Simulation summary

Task: estimate the MACE-MPA-0 (machine-learned potential) result for CaMgZn2Se4 in P1.
Answer: volume 27.8 Å³/atom

Q: What does rev-vdW-DF2 give for PtNb2S6 in C2/m (at 1.5 GPa)?
A: The volume is 18.5 Å³/atom.

Task: estimate the WC result for Na3SF in Pm-3m.
Answer: volume 17.2 Å³/atom

Q: What does PBEsol give for Na₂TlInBr₄ in P2/m, #10 (P2/m-type order, 46% pairs of dissimilar atoms)?
A: The volume is 30.3 Å³/atom.

Task: estimate the SevenNet-0 (machine-learned potential) result for HfAl2F8 in C2/m.
Answer: volume 13.8 Å³/atom

Task: estimate the LDA result for SnGe₂STe₂ in P3̄m1, #164 (at 3 gigapascals).
Answer: volume 23.9 Å³/atom

Q: What does r²SCAN give for Ta₆Al₇ in R3̄m, #166 ([112̄0] axis strained uniaxially by -1%)?
A: The volume is 16.0 Å³/atom.

Task: estimate the PET-OMat-S (machine-learned potential) result for HfTaGe in P4/nmm (at 5 GPa).
Answer: volume 17.9 Å³/atom

Q: What does HSE06+D3 give for C₆H₄BrAsO₂ in P1, #1 (at 2 gigapascals)?
A: The volume is 12.2 Å³/atom.

Q: What does HISS give for BNT (NaBiTi₂O₆) in P4mm, #99?
A: The volume is 12.5 Å³/atom.

Task: estimate the PBEsol result for Cr₅W₂ in I4/mmm, #139.
Answer: volume 12.6 Å³/atom

Task: estimate the MACE-MPA-0 (machine-learned potential) result for Ag₂HgPbS₂Te₂ in C2, #5.
Answer: volume 30.7 Å³/atom

Task: estimate the r²SCAN result for BaLuLiS2Te in Cmcm.
Answer: volume 27.2 Å³/atom

Q: What does HSE06+D3 give for Sc₂CI₂ in P3̄m1, #164?
A: The volume is 23.3 Å³/atom.

Task: estimate the HSE06+D3 result for HfSn₄Se₁₀ in P3̄m1, #164 ([11̄00] axis strained uniaxially by -3%).
Answer: volume 26.0 Å³/atom

Task: estimate the LDA result for TiWAlC in P3̄m1, #164.
Answer: volume 13.0 Å³/atom

Q: What does PBEsol give for KInI₃ in R3, #146?
A: The volume is 42.7 Å³/atom.

Task: estimate the rVV10 result for indium(II) selenide (InSe) in C2/m, #12 ([100] axis strained uniaxially by +1%) (remark: doubtful: it relaxed to a cell whose proportions differ from the given one's by over 8%).
Answer: volume 27.9 Å³/atom

Task: estimate the PET-MAD-S 1.6 (machine-learned potential) result for WTiO₄ in I4₁md, #109.
Answer: volume 10.9 Å³/atom

Task: estimate the r2SCAN+SOC result for BaCuGa2 in Cmcm.
Answer: volume 22.8 Å³/atom

Task: estimate the PBEsol result for TaIr₃ in I4/mmm, #139.
Answer: volume 14.7 Å³/atom
Measurements on TaIr3 (Pm-3m) find a volume of 14.67 Å³/atom (diffraction).

Q: What does r²SCAN give for Sc3CoSn3Ge2 in P-62m?
A: The volume is 19.7 Å³/atom.

Task: estimate the SevenNet-l3i5 (machine-learned potential) result for La₃Mg₄Sc in P4/mmm, #123.
Answer: volume 29.3 Å³/atom

Q: What does LDA give for 1T-hafnium(IV) telluride in P3̄m1, #164 ([112̄0] axis strained uniaxially by -0.8%)?
A: The volume is 27.7 Å³/atom.